Relaxed structures from a DFT study of Br on S's site in ZnS (F-43m)

They can include metastable forms and reference structures, such as a clean host or a free molecule. Learned potentials proposed many of the starting structures, and made any amorphous part.

A periodic cell (BrS26Zn27, charge +1), relaxed in r2SCAN:
54
Lattice="-8.0852 0 8.0852 0 8.0852 8.0852 -8.0852 8.0852 0" pbc="T T T"
Zn -5.388 2.698 2.694
Zn -2.695 5.394 2.701
Zn -5.232 7.934 2.85
Zn -0.168 2.872 2.865
S -4.04 4.038 4.042
S -6.752 6.722 4.055
S -9.443 9.414 4.056
Zn -2.693 2.704 5.389
Zn -10.779 5.396 5.388
Zn -5.38 5.394 5.387
Zn -0.004 5.394 5.392
Zn -8.077 8.095 5.411
Zn -2.693 8.079 5.389
Zn -5.393 10.779 5.414
S -6.756 4.056 6.72
S -9.432 6.736 6.734
S -4.04 6.735 6.738
S -12.111 9.414 6.724
S -6.733 9.43 6.744
S -9.43 12.124 6.738
Zn -5.22 2.871 7.915
Zn -0.151 7.937 7.93
Zn -8.079 5.42 8.087
Zn -2.691 5.395 8.077
Zn -10.756 8.095 8.089
Zn -5.388 8.088 8.085
Zn -8.083 10.783 8.083
Zn -2.717 10.779 8.088
Zn -5.394 13.456 8.09
S -9.446 4.056 9.411
S -12.112 6.722 9.415
S -6.735 6.74 9.432
Br -14.817 9.421 9.433
S -9.423 9.431 9.433
S -4.045 9.43 9.432
S -6.734 12.117 9.432
S -9.441 14.807 9.448
S -12.108 12.14 9.452
Zn -5.391 5.419 10.774
Zn -8.084 8.087 10.779
Zn -2.714 8.094 10.773
Zn -10.753 10.779 10.775
Zn -8.077 13.456 10.772
S -9.429 6.734 12.127
S -6.736 9.43 12.121
S -12.11 9.45 12.143
S -14.798 12.141 12.144
S -9.431 12.129 12.129
S -12.123 14.822 12.129
Zn -8.079 10.779 13.449
Zn -5.394 8.095 13.452
S -9.445 9.45 14.807
S -12.123 12.129 14.822
S -14.802 14.807 14.811

A periodic cell (BrS26Zn27, charge -1), relaxed in r2SCAN with forces of up to 0.14 eV/Å left:
54
Lattice="-8.0852 0 8.0852 0 8.0852 8.0852 -8.0852 8.0852 0" pbc="T T T"
Zn -2.691 5.332 2.705
Zn -10.722 8.146 2.773
Zn -5.212 7.808 2.872
S -4.033 3.992 4.03
S -9.398 9.527 4.007
S -6.766 6.681 4.1
Zn -5.346 5.362 5.345
Zn -8.17 8.145 5.333
Zn -10.782 5.402 5.391
Zn -10.81 10.652 5.411
Zn -5.398 10.742 5.397
Zn -8.11 13.42 5.383
Zn -13.428 8.149 5.463
S -6.78 4.102 6.571
S -4.025 6.715 6.718
S -9.467 6.78 6.727
S -6.733 9.391 6.73
S -9.425 12.073 6.725
S -12.246 9.546 6.854
Zn -0.181 7.803 7.901
Zn -8.113 5.382 8.024
Zn -10.856 8.147 8.033
Zn -10.736 13.449 8.036
Zn -5.39 8.059 8.081
Zn -2.697 10.741 8.094
Zn -8.073 10.757 8.076
Zn -5.383 13.434 8.073
Zn -5.786 3.277 8.481
S -9.51 4.064 9.389
S -12.08 6.662 9.412
S -6.721 6.705 9.42
S -9.421 9.395 9.423
S -4.035 9.389 9.426
S -6.738 12.107 9.434
Br -14.869 8.891 9.47
S -11.963 12.197 9.473
S -9.488 14.763 9.458
Zn -7.417 3.414 10.132
Zn -8.06 8.053 10.748
Zn -10.743 10.748 10.761
Zn -5.382 10.755 10.765
Zn -13.41 13.475 10.815
Zn -8.091 13.454 10.784
S -9.421 6.703 12.109
S -12.114 9.4 12.118
S -6.73 9.391 12.111
S -9.445 12.096 12.139
S -14.771 12.162 12.219
S -12.112 14.872 12.166
Zn -8.072 10.743 13.432
Zn -10.764 8.058 13.452
S -9.426 9.396 14.805
S -12.108 12.08 14.807
S -14.805 14.745 14.77

A periodic cell (BrS26Zn27, atomic moments summing to 0.6 μB), relaxed in r2SCAN:
54
Lattice="-8.0852 0 8.0852 0 8.0852 8.0852 -8.0852 8.0852 0" pbc="T T T"
Zn -2.666 5.319 2.715
Zn -10.724 8.173 2.76
Zn -5.191 7.79 2.902
S -9.366 9.548 3.971
S -4.04 4.003 4.053
S -6.775 6.681 4.104
Zn -8.155 8.175 5.331
Zn -10.788 5.416 5.396
Zn -5.378 5.354 5.388
Zn -2.692 8.041 5.382
Zn -13.469 8.134 5.439
Zn -10.772 10.697 5.381
Zn -5.382 10.745 5.404
Zn -8.105 13.406 5.361
S -6.803 4.077 6.684
S -4.042 6.707 6.737
S -9.473 6.811 6.712
S -6.737 9.412 6.733
S -9.442 12.088 6.735
S -12.224 9.525 6.831
Zn -0.21 7.786 7.884
Zn -8.132 5.469 8.024
Zn -10.833 8.136 8.076
Zn -5.388 8.079 8.081
Zn -2.709 10.742 8.074
Zn -8.082 10.766 8.077
Zn -10.779 13.438 8.072
Zn -5.388 13.43 8.084
Zn -5.505 2.942 8.197
S -9.464 4.068 9.345
S -12.072 6.652 9.419
S -6.734 6.728 9.426
Br -14.825 8.996 9.431
S -9.433 9.416 9.434
S -4.038 9.411 9.432
S -6.741 12.105 9.436
S -12.079 12.164 9.494
S -9.494 14.763 9.47
Zn -7.506 3.256 10.205
Zn -8.081 8.072 10.773
Zn -10.758 10.764 10.781
Zn -5.384 10.766 10.776
Zn -8.086 13.449 10.781
Zn -13.417 13.558 10.822
S -9.423 6.701 12.118
S -12.11 9.395 12.131
S -6.739 9.415 12.126
S -9.452 12.119 12.145
S -14.732 12.16 12.16
S -12.102 14.896 12.166
Zn -8.091 10.761 13.447
S -9.437 9.392 14.802
S -12.111 12.102 14.808
S -14.808 14.736 14.769

A periodic cell (BrS26Zn27, charge -1), relaxed in r2SCAN with forces of up to 0.11 eV/Å left:
54
Lattice="-8.0852 0 8.0852 0 8.0852 8.0852 -8.0852 8.0852 0" pbc="T T T"
Zn -2.71 0.058 2.728
Zn -5.379 2.73 2.696
Zn -8.048 5.425 2.7
Zn -7.863 10.601 3.027
Zn -6.229 8.947 3.287
S -4.03 4.086 4.016
S -6.779 6.756 4.071
S -9.567 9.428 4.162
Zn -5.382 5.463 5.328
Zn -2.723 2.773 5.386
Zn -10.735 5.388 5.422
Zn -13.447 8.08 5.397
Zn -8.138 8.09 5.423
S -6.722 4.075 6.686
S -4.042 6.768 6.729
S -12.016 9.412 6.676
S -6.742 9.479 6.727
S -9.393 6.689 6.799
S -9.45 12.171 6.753
Zn -5.155 2.892 7.836
Zn -0.141 7.906 7.856
Zn -10.68 2.709 8.149
Zn -8.066 5.335 8.15
Zn -13.362 5.43 8.129
Zn -2.695 5.448 8.095
Zn -10.783 8.014 8.142
Zn -5.396 8.142 8.054
Zn -8.08 10.823 8.084
Br -14.371 9.043 8.827
S -6.716 6.768 9.413
S -9.42 9.454 9.419
S -4.035 9.451 9.428
S -12.115 12.17 9.441
S -6.719 12.153 9.427
S -9.204 3.847 9.547
S -12.03 6.671 9.484
S -9.433 14.861 9.454
Zn -10.67 5.312 10.675
Zn -5.388 5.465 10.791
Zn -8.09 8.101 10.768
Zn -10.774 10.783 10.78
S -9.439 6.745 12.098
S -6.705 9.415 12.117
S -12.113 9.487 12.13
S -9.408 12.133 12.109
S -12.077 14.815 12.141
S -14.758 12.311 12.224
Zn -10.818 8.102 13.403
Zn -8.055 10.781 13.437
Zn -8.127 5.437 13.463
Zn -13.432 10.868 13.481
S -9.433 9.433 14.765
S -14.784 14.731 14.767
S -12.039 12.111 14.876

A periodic cell (BrS26Zn27, charge -1), relaxed in r2SCAN with forces of up to 0.15 eV/Å left:
54
Lattice="-8.0852 0 8.0852 0 8.0852 8.0852 -8.0852 8.0852 0" pbc="T T T"
Zn -2.698 2.697 0.001
Zn -5.379 2.719 2.675
Zn -8.083 5.426 2.698
Zn -0.135 2.795 2.826
Zn -5.309 7.913 2.871
S -3.973 4.038 3.911
S -6.675 6.602 4.146
S -9.443 9.389 4.052
Zn -5.389 0.023 5.367
Zn -8.089 2.725 5.383
Zn -2.746 2.748 5.424
Zn -10.775 5.404 5.378
Zn -8.048 8.048 5.362
Zn -5.395 10.78 5.388
Zn -5.146 5.19 5.627
S -9.436 6.749 6.733
S -4.019 6.942 6.727
S -12.11 9.341 6.709
S -6.753 9.438 6.723
S -9.322 12.134 6.658
S -6.9 3.998 6.807
Zn -4.637 3.455 7.329
Zn -2.92 5.207 7.86
Zn -0.171 7.918 7.989
Zn -8.101 5.421 8.081
Zn -10.77 8.111 8.072
Zn -5.398 8.15 8.09
Zn -8.08 10.815 8.057
Zn -5.391 13.473 8.082
S -9.435 4.05 9.422
S -12.13 6.753 9.411
S -6.743 6.766 9.426
Br -14.833 9.376 9.44
S -4.027 9.436 9.445
S -9.43 9.462 9.417
S -6.74 12.136 9.427
S -9.516 14.705 9.378
S -12.188 12.103 9.585
Zn -10.762 5.427 10.727
Zn -10.757 16.134 10.743
Zn -5.396 5.429 10.784
Zn -8.079 8.131 10.759
Zn -10.778 10.812 10.777
S -9.42 6.768 12.104
S -12.13 9.445 12.112
S -6.735 9.457 12.117
S -14.812 12.139 12.125
S -9.428 12.134 12.121
S -12.129 14.833 12.129
Zn -8.046 5.43 13.441
Zn -10.755 8.16 13.446
S -9.423 9.448 14.821
S -12.124 12.124 14.814
S -14.803 14.831 14.813

A periodic cell (BrS63Zn64, charge +1), relaxed in r2SCAN:
128
Lattice="-10.7802 0 10.7802 0 10.7802 10.7802 -10.7802 10.7802 0" pbc="T T T"
Zn -5.398 2.702 2.7
Zn -8.079 5.384 2.7
Zn -2.721 5.417 2.7
Zn -5.37 8.066 2.7
Zn -0.184 2.883 2.879
Zn -7.912 10.611 2.867
S -4.04 4.043 4.044
S -6.735 6.738 4.045
S -9.451 9.415 4.061
S -12.148 12.111 4.063
Zn -8.08 2.702 5.381
Zn -2.719 2.701 5.414
Zn -5.388 5.392 5.392
Zn -0.005 5.418 5.416
Zn -13.476 8.085 5.391
Zn -8.08 8.066 5.41
Zn -2.697 8.084 5.392
Zn -10.778 10.785 5.424
Zn -5.368 10.775 5.412
Zn -8.086 13.476 5.425
S -6.736 4.043 6.74
S -9.443 6.739 6.734
S -4.042 6.735 6.738
S -12.13 9.429 6.74
S -6.735 9.429 6.735
S -14.822 12.116 6.737
S -12.129 14.824 6.735
S -9.431 12.127 6.75
Zn -5.365 2.701 8.06
Zn -13.478 5.394 8.082
Zn -8.08 5.417 8.059
Zn -2.697 5.392 8.084
Zn -16.169 8.085 8.083
Zn -10.78 8.089 8.087
Zn -5.388 8.084 8.083
Zn -0.005 8.066 8.065
Zn -13.472 10.781 8.088
Zn -8.079 10.775 8.092
Zn -2.716 10.775 8.063
Zn -10.786 13.482 8.093
Zn -5.392 13.475 8.088
Zn -8.086 16.168 8.089
S -9.451 4.066 9.41
S -12.131 6.74 9.429
S -6.735 6.735 9.431
S -14.82 9.429 9.43
S -9.434 9.431 9.432
S -4.04 9.429 9.431
S -17.497 12.111 9.412
S -12.127 12.125 9.432
S -6.737 12.128 9.432
S -14.825 14.823 9.431
S -9.431 14.822 9.433
S -12.129 17.519 9.431
Zn -7.902 2.882 10.596
Zn -0.174 10.61 10.605
Zn -10.778 5.43 10.782
Zn -5.364 5.418 10.775
Zn -13.473 8.089 10.781
Zn -8.079 8.095 10.774
Zn -2.715 8.066 10.775
Zn -16.136 10.785 10.782
Zn -10.778 10.783 10.781
Zn -5.397 10.775 10.774
Zn -13.467 13.482 10.774
Zn -8.087 13.474 10.782
Zn -2.73 13.477 10.781
Zn -10.786 16.164 10.774
Zn -5.394 16.169 10.78
Zn -8.087 18.834 10.781
S -12.15 4.066 12.109
S -14.826 6.739 12.117
S -9.433 6.752 12.128
S -17.499 9.414 12.109
S -12.128 9.432 12.126
S -6.736 9.431 12.129
Br -20.213 12.123 12.128
S -14.81 12.128 12.128
S -9.432 12.126 12.128
S -4.055 12.128 12.127
S -17.496 14.846 12.146
S -12.127 14.822 12.129
S -6.737 14.822 12.126
S -14.819 17.519 12.138
S -9.432 17.505 12.128
S -12.146 20.195 12.146
Zn -8.087 5.43 13.473
Zn -10.787 8.095 13.481
Zn -5.392 8.09 13.474
Zn -13.468 10.775 13.481
Zn -8.086 10.782 13.474
Zn -2.729 10.785 13.473
Zn -16.135 13.476 13.474
Zn -10.778 13.474 13.473
Zn -13.471 16.168 13.475
Zn -10.778 18.835 13.473
S -12.129 6.735 14.825
S -14.824 9.429 14.825
S -9.431 9.431 14.823
S -17.497 12.148 14.844
S -12.128 12.128 14.823
S -6.737 12.125 14.823
S -20.194 14.846 14.845
S -14.819 14.825 14.827
S -9.434 14.822 14.823
S -17.514 17.521 14.826
S -12.13 17.515 14.825
S -14.825 20.21 14.825
Zn -8.086 8.09 16.168
Zn -10.786 10.775 16.162
Zn -5.393 10.782 16.166
Zn -13.473 13.475 16.168
Zn -16.168 16.174 16.173
Zn -10.779 16.168 16.166
S -12.129 9.429 17.52
S -14.822 12.135 17.518
S -9.433 12.128 17.505
S -17.513 14.825 17.521
S -12.131 14.826 17.514
S -20.202 17.519 17.521
S -14.822 17.519 17.517
S -17.515 20.21 17.515
Zn -8.087 10.785 18.83
Zn -10.779 13.477 18.829
S -12.149 12.149 20.191
S -14.826 14.826 20.209
S -17.515 17.515 20.21
S -20.193 20.194 20.193

A periodic cell (BrS26Zn27, net moment 1 μB), relaxed in HSE06:
54
Lattice="-8.0852 0 8.0852 0 8.0852 8.0852 -8.0852 8.0852 0" pbc="T T T"
Zn -5.387 2.701 2.691
Zn -0.154 2.855 2.84
Zn -5.232 7.932 2.843
S -4.04 4.04 4.038
S -6.755 6.721 4.05
S -9.442 9.414 4.05
Zn -2.694 2.7 5.385
Zn -10.779 5.397 5.386
Zn -5.383 5.394 5.383
Zn -8.08 8.093 5.405
Zn -2.696 8.079 5.382
Zn -5.392 10.781 5.407
S -6.757 4.054 6.716
S -9.432 6.736 6.733
S -4.042 6.733 6.734
S -12.114 9.411 6.719
S -6.736 9.431 6.739
S -9.431 12.123 6.731
Zn -5.234 2.855 7.923
Zn -0.163 7.925 7.915
Zn -8.08 5.417 8.083
Zn -2.694 5.39 8.073
Zn -10.759 8.094 8.083
Zn -5.388 8.09 8.08
Zn -8.086 10.784 8.079
Zn -2.718 10.78 8.083
Zn -5.393 13.457 8.083
S -9.447 4.054 9.404
S -12.11 6.719 9.407
S -6.734 6.742 9.428
Br -14.823 9.411 9.422
S -9.424 9.429 9.428
S -4.046 9.432 9.429
S -12.112 12.14 9.448
S -6.735 12.119 9.427
S -9.447 14.803 9.446
Zn -10.779 5.391 10.779
Zn -5.392 5.415 10.772
Zn -8.083 8.089 10.776
Zn -2.714 8.093 10.772
Zn -10.756 10.78 10.769
Zn -8.08 13.456 10.77
S -9.43 6.734 12.119
S -6.734 9.431 12.117
S -12.111 9.451 12.136
S -14.802 12.138 12.137
S -9.436 12.128 12.124
S -12.124 14.818 12.123
Zn -5.391 8.091 13.448
Zn -8.08 10.781 13.444
Zn -8.09 5.391 13.468
S -9.451 9.454 14.799
S -12.124 12.128 14.815
S -14.801 14.803 14.8

A periodic cell (BrS26Zn27, net moment 1 μB), relaxed in HSE06:
54
Lattice="-8.0852 0 8.0852 0 8.0852 8.0852 -8.0852 8.0852 0" pbc="T T T"
Zn -2.668 5.32 2.712
Zn -10.717 8.183 2.762
Zn -5.192 7.793 2.901
S -9.347 9.563 3.956
S -4.034 4.007 4.056
S -6.779 6.684 4.102
Zn -8.155 8.183 5.325
Zn -5.382 0.058 5.439
Zn -10.788 5.418 5.395
Zn -5.381 5.353 5.386
Zn -2.693 8.049 5.384
Zn -10.771 10.684 5.378
Zn -5.384 10.743 5.406
Zn -8.104 13.407 5.363
S -6.808 4.077 6.676
S -4.039 6.705 6.734
S -9.472 6.816 6.709
S -6.736 9.409 6.736
S -9.446 12.09 6.727
S -12.23 9.531 6.84
Zn -0.21 7.789 7.884
Zn -8.134 5.464 8.025
Zn -10.832 8.143 8.074
Zn -5.39 8.072 8.081
Zn -2.712 10.74 8.078
Zn -8.087 10.767 8.073
Zn -10.776 13.438 8.073
Zn -5.389 13.423 8.084
Zn -5.511 2.949 8.202
S -9.471 4.065 9.349
S -12.075 6.655 9.414
S -6.732 6.718 9.426
Br -14.828 8.982 9.433
S -9.425 9.413 9.437
S -4.043 9.406 9.43
S -6.743 12.097 9.439
S -12.069 12.166 9.498
S -9.492 14.767 9.473
Zn -7.513 3.255 10.212
Zn -8.079 8.061 10.77
Zn -10.751 10.762 10.78
Zn -5.378 10.766 10.78
Zn -8.088 13.445 10.782
Zn -13.417 13.551 10.826
S -9.429 6.701 12.123
S -12.113 9.401 12.126
S -6.743 9.411 12.118
S -9.452 12.116 12.146
S -14.738 12.155 12.169
S -12.099 14.902 12.165
Zn -8.09 10.758 13.441
S -9.433 9.398 14.807
S -12.11 12.098 14.807
S -14.803 14.74 14.77

A periodic cell (BrS26Zn27, charge +1), relaxed in DD-RSH-CAM:
54
Lattice="-8.0852 0 8.0852 0 8.0852 8.0852 -8.0852 8.0852 0" pbc="T T T"
Zn -5.385 2.701 2.697
Zn -0.153 2.857 2.85
Zn -5.244 7.947 2.837
S -4.035 4.044 4.046
S -6.756 6.728 4.048
S -9.437 9.408 4.051
Zn -10.778 5.395 5.389
Zn -5.39 5.393 5.387
Zn -8.076 8.093 5.415
Zn -10.778 10.779 5.389
Zn -5.391 10.777 5.418
S -6.761 4.05 6.727
S -9.433 6.737 6.734
S -4.036 6.73 6.734
S -12.117 9.408 6.729
S -6.735 9.431 6.747
S -9.432 12.128 6.732
Zn -5.233 2.855 7.93
Zn -0.141 7.947 7.941
Zn -8.079 5.423 8.087
Zn -10.753 8.093 8.09
Zn -5.385 8.085 8.081
Zn -8.086 10.786 8.082
Zn -2.722 10.778 8.087
Zn -10.775 13.479 8.086
Zn -5.393 13.453 8.09
S -9.44 4.05 9.405
S -12.118 6.728 9.411
S -6.734 6.746 9.431
Br -14.819 9.43 9.434
S -9.421 9.429 9.433
S -4.049 9.431 9.432
S -6.734 12.117 9.432
S -12.115 12.136 9.458
S -9.436 14.813 9.455
Zn -10.779 5.393 10.776
Zn -5.392 5.423 10.776
Zn -8.086 8.084 10.783
Zn -2.718 8.094 10.774
Zn -10.75 10.778 10.775
Zn -8.077 13.453 10.773
S -9.434 6.731 12.131
S -6.735 9.431 12.118
S -12.115 9.454 12.136
S -14.794 12.135 12.139
S -9.432 12.131 12.128
S -12.121 14.821 12.13
Zn -5.394 8.093 13.447
Zn -8.08 10.779 13.444
Zn -8.08 5.395 13.476
Zn -10.777 8.089 13.475
S -9.438 9.456 14.813
S -12.123 12.131 14.82
S -14.797 14.813 14.816

A periodic cell (BrS26Zn27, net moment 1 μB), relaxed in DD-RSH-CAM with forces of up to 0.11 eV/Å left:
54
Lattice="-8.0852 0 8.0852 0 8.0852 8.0852 -8.0852 8.0852 0" pbc="T T T"
Zn -2.668 5.317 2.718
Zn -10.702 8.192 2.753
Zn -5.196 7.794 2.896
S -9.322 9.598 3.928
S -4.044 4.005 4.051
S -6.777 6.682 4.105
Zn -8.148 8.193 5.311
Zn -5.38 5.349 5.394
Zn -10.789 5.42 5.397
Zn -13.467 8.145 5.446
Zn -2.693 8.055 5.383
Zn -10.762 10.694 5.371
Zn -5.383 10.739 5.41
Zn -8.11 13.404 5.362
S -6.812 4.073 6.674
S -4.041 6.713 6.734
S -9.475 6.836 6.697
S -6.732 9.404 6.74
S -9.442 12.091 6.739
S -12.228 9.546 6.836
Zn -0.204 7.79 7.887
Zn -8.142 5.46 8.016
Zn -10.839 8.145 8.074
Zn -5.398 8.058 8.09
Zn -2.715 10.737 8.077
Zn -8.081 10.762 8.078
Zn -10.786 13.435 8.073
Zn -5.387 13.423 8.082
Zn -5.519 2.939 8.211
S -9.48 4.068 9.346
S -12.071 6.652 9.413
S -6.737 6.697 9.429
Br -14.823 8.977 9.427
S -9.425 9.409 9.437
S -4.046 9.403 9.427
S -6.743 12.104 9.438
S -12.068 12.162 9.503
S -9.494 14.764 9.472
Zn -7.548 3.217 10.248
Zn -8.073 8.055 10.764
Zn -10.747 10.759 10.781
Zn -5.385 10.761 10.775
Zn -8.09 13.444 10.785
Zn -13.408 13.549 10.833
S -9.427 6.708 12.121
S -12.116 9.405 12.123
S -6.743 9.408 12.118
S -9.455 12.118 12.148
S -14.733 12.158 12.178
S -12.087 14.922 12.169
Zn -8.091 10.756 13.437
S -9.43 9.402 14.809
S -12.11 12.1 14.806
S -14.802 14.736 14.766

A periodic cell (BrS26Zn27, charge -1), relaxed in DD-RSH-CAM:
54
Lattice="-8.0852 0 8.0852 0 8.0852 8.0852 -8.0852 8.0852 0" pbc="T T T"
Zn -2.686 5.335 2.715
Zn -10.714 8.159 2.771
Zn -5.211 7.813 2.866
S -4.026 3.99 4.041
S -9.36 9.557 3.969
S -6.77 6.688 4.101
Zn -5.341 5.37 5.347
Zn -8.166 8.159 5.326
Zn -10.782 5.411 5.394
Zn -10.804 10.642 5.409
Zn -5.394 10.736 5.41
Zn -8.112 13.423 5.378
Zn -13.423 8.157 5.467
S -6.783 4.098 6.558
S -4.022 6.729 6.716
S -9.464 6.792 6.725
S -6.734 9.385 6.739
S -9.433 12.075 6.718
S -12.268 9.571 6.877
Zn -0.178 7.807 7.897
Zn -8.113 5.366 8.023
Zn -10.859 8.156 8.029
Zn -10.737 13.457 8.032
Zn -5.397 8.044 8.089
Zn -2.714 10.733 8.09
Zn -8.08 10.757 8.073
Zn -5.383 13.431 8.075
Zn -5.773 3.242 8.469
S -9.534 4.061 9.378
S -12.069 6.661 9.405
S -6.724 6.679 9.42
S -9.414 9.385 9.421
S -4.045 9.383 9.429
S -6.741 12.105 9.435
Br -14.87 8.89 9.468
S -11.951 12.193 9.476
S -9.488 14.77 9.464
Zn -7.468 3.361 10.172
Zn -8.057 8.036 10.746
Zn -10.73 10.745 10.761
Zn -5.381 10.755 10.772
Zn -13.409 13.461 10.81
Zn -8.09 13.453 10.786
S -9.427 6.718 12.118
S -12.118 9.414 12.112
S -6.728 9.382 12.105
S -9.447 12.103 12.143
S -14.761 12.157 12.234
S -12.109 14.881 12.162
Zn -8.071 10.738 13.42
Zn -10.769 8.081 13.455
S -9.424 9.41 14.807
S -12.107 12.086 14.806
S -14.795 14.744 14.761

A periodic cell (BrS26Zn27, net moment 1 μB), relaxed in DD-RSH-CAM:
54
Lattice="-8.0852 0 8.0852 0 8.0852 8.0852 -8.0852 8.0852 0" pbc="T T T"
Zn -5.385 2.701 2.693
Zn -0.145 2.843 2.834
Zn -5.244 7.94 2.834
S -4.037 4.043 4.04
S -6.76 6.723 4.049
S -9.442 9.405 4.047
Zn -2.693 2.694 5.384
Zn -10.779 5.394 5.384
Zn -5.39 5.392 5.385
Zn -8.08 8.093 5.408
Zn -5.394 10.78 5.409
S -6.764 4.052 6.721
S -9.433 6.734 6.727
S -4.039 6.734 6.73
S -12.114 9.406 6.722
S -6.734 9.43 6.742
S -9.435 12.128 6.73
Zn -5.245 2.844 7.931
Zn -0.149 7.938 7.929
Zn -8.081 5.422 8.082
Zn -2.697 5.39 8.081
Zn -10.754 8.091 8.082
Zn -5.386 8.086 8.078
Zn -8.087 10.786 8.075
Zn -2.719 10.779 8.081
Zn -5.395 13.454 8.082
S -9.44 4.051 9.4
S -12.115 6.723 9.403
S -6.736 6.744 9.428
Br -14.821 9.421 9.427
S -9.422 9.432 9.427
S -4.049 9.431 9.427
S -6.736 12.116 9.428
S -9.444 14.809 9.449
S -12.118 12.132 9.453
Zn -10.778 5.392 10.772
Zn -5.389 5.42 10.772
Zn -8.087 8.086 10.776
Zn -2.718 8.09 10.771
Zn -10.753 10.78 10.771
Zn -8.08 13.456 10.769
S -9.431 6.732 12.125
S -6.736 9.431 12.113
S -12.118 9.455 12.132
S -14.794 12.135 12.128
S -9.431 12.129 12.124
S -12.123 14.82 12.126
Zn -5.392 8.092 13.446
Zn -8.08 10.779 13.443
Zn -8.082 5.388 13.468
Zn -10.781 8.087 13.466
S -9.443 9.454 14.804
S -12.125 12.128 14.815
S -14.799 14.808 14.804

A periodic cell (BrS26Zn27, charge +1), relaxed in HSE06:
54
Lattice="-8.0852 0 8.0852 0 8.0852 8.0852 -8.0852 8.0852 0" pbc="T T T"
Zn -5.388 2.698 2.694
Zn -2.695 5.394 2.701
Zn -5.232 7.934 2.85
Zn -0.168 2.872 2.865
S -4.04 4.038 4.042
S -6.752 6.722 4.055
S -9.443 9.414 4.056
Zn -2.693 2.704 5.389
Zn -10.779 5.396 5.388
Zn -5.38 5.394 5.387
Zn -0.004 5.394 5.392
Zn -8.077 8.095 5.411
Zn -2.693 8.079 5.389
Zn -5.393 10.779 5.414
S -6.756 4.056 6.72
S -9.432 6.736 6.734
S -4.04 6.735 6.738
S -12.111 9.414 6.724
S -6.733 9.43 6.744
S -9.43 12.124 6.738
Zn -5.22 2.871 7.915
Zn -0.151 7.937 7.93
Zn -8.079 5.42 8.087
Zn -2.691 5.395 8.077
Zn -10.756 8.095 8.089
Zn -5.388 8.088 8.085
Zn -8.083 10.783 8.083
Zn -2.717 10.779 8.088
Zn -5.394 13.456 8.09
S -9.446 4.056 9.411
S -12.112 6.722 9.415
S -6.735 6.74 9.432
Br -14.817 9.421 9.433
S -9.423 9.431 9.433
S -4.045 9.43 9.432
S -6.734 12.117 9.432
S -9.441 14.807 9.448
S -12.108 12.14 9.452
Zn -5.391 5.419 10.774
Zn -8.084 8.087 10.779
Zn -2.714 8.094 10.773
Zn -10.753 10.779 10.775
Zn -8.077 13.456 10.772
S -9.429 6.734 12.127
S -6.736 9.43 12.121
S -12.11 9.45 12.143
S -14.798 12.141 12.144
S -9.431 12.129 12.129
S -12.123 14.822 12.129
Zn -8.079 10.779 13.449
Zn -5.394 8.095 13.452
S -9.445 9.45 14.807
S -12.123 12.129 14.822
S -14.802 14.807 14.811

A periodic cell (BrS26Zn27, charge -1), relaxed in HSE06:
54
Lattice="-8.0852 0 8.0852 0 8.0852 8.0852 -8.0852 8.0852 0" pbc="T T T"
Zn -2.688 5.334 2.713
Zn -10.722 8.151 2.775
Zn -5.208 7.809 2.87
S -4.024 3.989 4.044
S -9.377 9.53 3.985
S -6.768 6.686 4.1
Zn -5.344 5.367 5.345
Zn -8.17 8.152 5.332
Zn -10.782 5.407 5.393
Zn -10.805 10.631 5.41
Zn -5.395 10.741 5.405
Zn -8.11 13.421 5.379
Zn -13.42 8.152 5.463
S -6.782 4.102 6.566
S -4.023 6.721 6.717
S -9.464 6.781 6.726
S -6.736 9.388 6.735
S -9.436 12.073 6.716
S -12.257 9.552 6.866
Zn -0.182 7.802 7.894
Zn -8.115 5.38 8.022
Zn -10.856 8.151 8.025
Zn -10.735 13.454 8.035
Zn -5.391 8.056 8.083
Zn -2.709 10.739 8.09
Zn -8.082 10.76 8.071
Zn -5.384 13.436 8.076
Zn -5.788 3.271 8.483
S -9.524 4.065 9.379
S -12.069 6.66 9.408
S -6.721 6.693 9.418
S -9.418 9.386 9.42
S -4.04 9.387 9.43
S -6.739 12.101 9.434
Br -14.872 8.887 9.47
S -11.959 12.197 9.475
S -9.488 14.767 9.462
Zn -7.446 3.394 10.152
Zn -8.059 8.044 10.749
Zn -10.736 10.748 10.759
Zn -5.379 10.758 10.773
Zn -13.41 13.474 10.812
Zn -8.088 13.456 10.784
S -9.426 6.711 12.117
S -12.116 9.407 12.114
S -6.727 9.384 12.109
S -9.445 12.101 12.14
S -14.762 12.161 12.225
S -12.11 14.87 12.163
Zn -8.07 10.742 13.425
Zn -10.769 8.073 13.455
S -9.425 9.403 14.805
S -12.109 12.087 14.808
S -14.798 14.743 14.761

A periodic cell (BrS26Zn27, atomic moments summing to 0.6 μB), relaxed in HSE06:
54
Lattice="-8.0852 0 8.0852 0 8.0852 8.0852 -8.0852 8.0852 0" pbc="T T T"
Zn -5.387 2.701 2.691
Zn -0.154 2.855 2.84
Zn -5.232 7.932 2.843
S -4.04 4.04 4.038
S -6.755 6.721 4.05
S -9.442 9.414 4.05
Zn -2.694 2.7 5.385
Zn -10.779 5.397 5.386
Zn -5.383 5.394 5.383
Zn -8.08 8.093 5.405
Zn -2.696 8.079 5.382
Zn -5.392 10.781 5.407
S -6.757 4.054 6.716
S -9.432 6.736 6.733
S -4.042 6.733 6.734
S -12.114 9.411 6.719
S -6.736 9.431 6.739
S -9.431 12.123 6.731
Zn -5.234 2.855 7.923
Zn -0.163 7.925 7.915
Zn -8.08 5.417 8.083
Zn -2.694 5.39 8.073
Zn -10.759 8.094 8.083
Zn -5.388 8.09 8.08
Zn -8.086 10.784 8.079
Zn -2.718 10.78 8.083
Zn -5.393 13.457 8.083
S -9.447 4.054 9.404
S -12.11 6.719 9.407
S -6.734 6.742 9.428
Br -14.823 9.411 9.422
S -9.424 9.429 9.428
S -4.046 9.432 9.429
S -12.112 12.14 9.448
S -6.735 12.119 9.427
S -9.447 14.803 9.446
Zn -10.779 5.391 10.779
Zn -5.392 5.415 10.772
Zn -8.083 8.089 10.776
Zn -2.714 8.093 10.772
Zn -10.756 10.78 10.769
Zn -8.08 13.456 10.77
S -9.43 6.734 12.119
S -6.734 9.431 12.117
S -12.111 9.451 12.136
S -14.802 12.138 12.137
S -9.436 12.128 12.124
S -12.124 14.818 12.123
Zn -5.391 8.091 13.448
Zn -8.08 10.781 13.444
Zn -8.09 5.391 13.468
S -9.451 9.454 14.799
S -12.124 12.128 14.815
S -14.801 14.803 14.8
